First-principles data

crystal	space group	case	measured	method	remark	result
CuPt-ordered InGaAs2	R3m	+0.8% biaxial strain in the (0001) plane	-	PET-OMat-S (machine-learned potential)	-	lowest Γ-point phonon frequency excluding acoustic modes (imaginary reported as negative) 41.61 cm-1
rhombohedral AlGa2ScO6	R3	(0001) biaxial strain, ε = -2.25%	-	GW (G₀W₀@PBE)	-	computed energy band gap 6.52 eV
monoclinic Fe3Mn	C2/m	-	-	PW91	-	magnetic moment per atom 0.00 μ_B/atom
trigonal Cd2HgS2Se	P3m1	-	-	LDA	-	c44 11.28 GPa; νH 0.400; polycrystalline longitudinal elastic wave velocity vl 3.684 km s⁻¹; speed of sound (shear waves, polycrystal) 1.505 km s⁻¹; θD from the mean sound velocity 172.7 K
orthorhombic Ag2V3Sr2O10	Fmm2	-	-	r2SCAN	-	maximum spin magnetic moment on a single atom 0.910 μB
wurtzite GaAs	P63mc	-	GaAs (F-43m): Poisson's ratio 0.25, longitudinal speed of sound 5.24 km/s, transverse speed of sound 3.35 km/s (300 K); GaAs (zinc blende, F-43m): microindentation hardness 721 kgf/mm² (20 g load, PMT-3 microhardness tester); GaAs (zincblende, F-43m): Debye temperature 344 K (300 K)	MACE-MPA-0 (machine-learned potential)	-	c44 25.79 GPa; νH 0.292; calculated Vickers hardness (empirical relation) 4.794 GPa; polycrystalline longitudinal elastic wave velocity vl 4.621 km s⁻¹; speed of sound (shear waves, polycrystal) 2.503 km s⁻¹; θD from the mean sound velocity 289.5 K
Y2CuGa8	P4/mmm	+0.5% uniaxial strain along [100]	-	PET-MAD-S 1.6 (machine-learned potential)	-	cell volume per atom 18.5 A^3/atom
tetragonal AgZrGe	I4/mmm	+1% strain along the [110] axis, no transverse cell relaxation	-	PBEsol	-	electronic DOS in a window of about ±0.2 eV centered on the Fermi energy 0.289 states/eV per atom; strain energy Es 1.441 meV/atom; longitudinal stress in uniaxial tension (+) or compression (−) 2.795 GPa
AgVO3	Fd-3m	-	-	HSE06	-	computed direct band gap 2.240 eV
MnB2	P6/mmm	-	ordered moment 2.6 μB (powder, for Mn, neutron diffraction)	AM05	-	electronic DOS in a window of about ±0.4 eV centered on the Fermi energy 0.280 states/eV per atom; maximum spin magnetic moment on a single atom 2.168 μB
rhombohedral Au7LaEu	R-3m	-	-	PBE+U	-	formation energy -0.51 eV atom⁻¹
hexagonal zirconium mononitride (ZrN)	P63/mmc	-	-	LDA	-	electronic DOS in a window of about ±0.2 eV centered on the Fermi energy 0.253 states/eV per atom
Sb2S3	-	sheet	-	PBE	-	ionization energy 5.66 eV
Si3C2	R3m	-3% biaxial strain in the (0001) plane	-	rev-vdW-DF2	-	cell volume per atom 11.5 A^3/atom
tetragonal Co3Ru3Nb2	P-4m2	-	-	PET-OMat-S (machine-learned potential)	without LO-TO splitting	highest phonon wavenumber at q = 0 (without LO–TO splitting) 221 cm-1
rhombohedral Nb2Ta2C3Si	R3m	+0.75% [0001] uniaxial strain	-	LDA	-	average lateral strain -0.214 %